Simulation summary

marcasite-type RuSb2 (space group Pnnm), -1.2% biaxial strain in the (001) plane
functional: vdW-DF-C09
remark: doubtful: so small a gap may close between the k-points
calculated bandgap: 0.03 eV
lab value: unstrained RuSb2 (marcasite, Pnnm): band gap 0.29 eV (single crystal, electrical resistivity)

RuAl (ruthenium aluminide) (space group #187)
functional: LDA
ΔHf: -0.46 eV/atom
lab value: RuAl (Pm-3m): formation enthalpy -124.1 kJ/mol (powder, direct synthesis calorimetry)

LiCa2ReO6 (space group Fm-3m)
functional: MACE-MPA-0 (machine-learned potential)
mean atomic volume: 11.6 Å3/atom

ZrCrN2 (space group #123)
functional: PBEsol
mean atomic volume: 10.5 Å3/atom